DFT results

Compound & Space group & System & Functional & Remark & Result & measured \\
\hline
GdSF & P4/nmm & - & HSE06 & - & calculated largest gap near E$_{F}$ 1.909 eV; calculated highest occupied to lowest unoccupied eigenvalue gap 1.909 eV; highest spin moment of any atom 6.983 μB & band gap 2.53 eV (optical absorption edge) \\
ordered In$_{0.75}$Ga$_{0.25}$Se & R3m & - & HSE06+D3(BJ) & - & calculated largest gap near E$_{F}$ 1.125 eV; calculated highest occupied to lowest unoccupied eigenvalue gap 1.125 eV & - \\
Y$_{4}$Al$_{4}$O$_{11}$ & Pm & - & DD-RSH-CAM & doubtful & calculated largest gap near E$_{F}$ 3.564 eV & - \\
In2Ga2BAs5 & Cm & neutral In interstitial, 50-atom cell & HSE06 & doubtful: a hybrid seldom loses a moment, so this one has probably kept a false state from its start & calculated largest gap near E$_{F}$ 0.675 eV; calculated highest occupied to lowest unoccupied eigenvalue gap 0.000 eV; cell spin magnetic moment 0.000 μB; highest spin moment of any atom 0.000 μB & - \\
BiTaO$_{4}$ & Pnc2 & - & GW (G0W0 from r²SCAN) & - & calculated largest gap near E$_{F}$ 4.614 eV; calculated highest occupied to lowest unoccupied eigenvalue gap 4.614 eV & BiTaO4 (phase not stated): band gap 2.7 eV \\
Ge6STe5 & P1 & neutral Li interstitial, 24-atom cell & HSE06 & - & calculated largest gap near E$_{F}$ 0.353 eV; calculated highest occupied to lowest unoccupied eigenvalue gap 0.000 eV & - \\
BiGaO3 & P21/c & Zn substituting for Ga, 1 in 8 & HSE06 & - & calculated largest gap near E$_{F}$ 3.016 eV; calculated highest occupied to lowest unoccupied eigenvalue gap 1.262 eV; cell spin magnetic moment 1 μB; highest spin moment of any atom 0.217 μB & - \\
SrAl$_{4}$O$_{7}$ & C2/c & - & LDA & - & calculated largest gap near E$_{F}$ 3.732 eV; calculated highest occupied to lowest unoccupied eigenvalue gap 3.732 eV & SrAl4O7 (C2/c): optical gap 5.11 eV (powder, doped with 15% Dy3+, combustion synthesis, UV absorption) \\
Ba2LaRuO6 & P-1 & Lu substituting for Ba, 1 in 6 & AM05 & not the ground state & calculated largest gap near E$_{F}$ 1.286 eV; calculated highest occupied to lowest unoccupied eigenvalue gap 0.000 eV & - \\
GeBi$_{4}$Se$_{7}$ & P-3m1 & - & GW (G0W0 from r²SCAN) & - & calculated largest gap near E$_{F}$ 0.753 eV; calculated highest occupied to lowest unoccupied eigenvalue gap 0.753 eV & - \\
ordered Sn$_{0.5}$Ge$_{0.5}$O$_{2}$ & Cmmm & boron substituting for germanium (BGe), sublattice concentration 1/8 & LDA & - & calculated largest gap near E$_{F}$ 0.929 eV; calculated highest occupied to lowest unoccupied eigenvalue gap 0.000 eV & - \\
Ba3Tm2O5Cl2 & I4/mmm & - & HSE06 & doubtful & calculated largest gap near E$_{F}$ 5.038 eV & - \\
Sb6S2Se3Te4 & P1 & - & M06-2X & doubtful & calculated largest gap near E$_{F}$ 2.055 eV; calculated highest occupied to lowest unoccupied eigenvalue gap 2.055 eV & - \\
ordered SnS$_{1.5}$Se$_{0.5}$ & P3m1 & - & HSE06@PBE & - & calculated largest gap near E$_{F}$ 1.394 eV; calculated highest occupied to lowest unoccupied eigenvalue gap 1.394 eV & - \\
MnPt$_{3}$O$_{8}$ & - & neutral oxygen monovacancy (VO) (next to 3 Pt) in a sheet, periodic cell with 36 atoms & HSE06 & not the ground state & calculated largest gap near E$_{F}$ 2.519 eV; calculated highest occupied to lowest unoccupied eigenvalue gap 2.519 eV; cell spin magnetic moment 9 μB; highest spin moment of any atom 3.120 μB & - \\
In$_{4}$Al$_{3}$P$_{3}$As$_{4}$ & P1 & neutral antisite arsenic on the indium sublattice (AsIn) (site 2 of 4), periodic cell with 42 atoms & HSE06 & - & calculated largest gap near E$_{F}$ 0.939 eV; calculated highest occupied to lowest unoccupied eigenvalue gap 0.939 eV & - \\
Hg2ZnSTe2 & I-4m2 & - & HSE12 & - & calculated largest gap near E$_{F}$ 0.814 eV; calculated highest occupied to lowest unoccupied eigenvalue gap 0.814 eV & - \\
K$_{2}$MgSnTe$_{4}$ & I-42m & strontium substituting for potassium (SrK), sublattice concentration 1/8 & PBEsol+D3(BJ) & doubtful & calculated largest gap near E$_{F}$ 0.776 eV & - \\
In$_{5}$GaP$_{4}$As$_{2}$ & P-4m2 & neutral arsenic monovacancy (VAs), periodic cell with 24 atoms & HSE06 & - & calculated largest gap near E$_{F}$ 0.689 eV; calculated highest occupied to lowest unoccupied eigenvalue gap 0.000 eV & - \\
Li$_{3}$ScB$_{2}$O$_{6}$ & P2$_{1}$/c & - & HSE06 & - & calculated largest gap near E$_{F}$ 6.718 eV; calculated highest occupied to lowest unoccupied eigenvalue gap 6.718 eV & - \\
pyrite-type ZnO$_{2}$ & - & iridium substituting for zinc (IrZn), sublattice concentration 1/8 & WC & - & calculated largest gap near E$_{F}$ 0.369 eV; calculated highest occupied to lowest unoccupied eigenvalue gap 0.000 eV & ZnO2 (Pa-3): band gap 4.5 eV (nanostructure, optical measurement) \\
BaB$_{2}$PbO$_{6}$ & R-3 & selenium substituting for oxygen (SeO), sublattice concentration 1/24 & HISS & - & calculated largest gap near E$_{F}$ 3.296 eV; calculated highest occupied to lowest unoccupied eigenvalue gap 3.296 eV & - \\
KAs & P212121 & - & HSE06 & - & calculated largest gap near E$_{F}$ 1.351 eV; calculated highest occupied to lowest unoccupied eigenvalue gap 1.351 eV & - \\
stannite Cu$_{2}$ZnGeSe$_{4}$ & I-42m & manganese substituting for germanium (MnGe), sublattice concentration 1/4 & HSE06 & doubtful: the run may have ended in a false, metastable or unconverged electronic or spin state & calculated largest gap near E$_{F}$ 0.364 eV; calculated highest occupied to lowest unoccupied eigenvalue gap 0.000 eV & undoped Cu2ZnGeSe4 (tetragonal): band gap 1.63 eV \\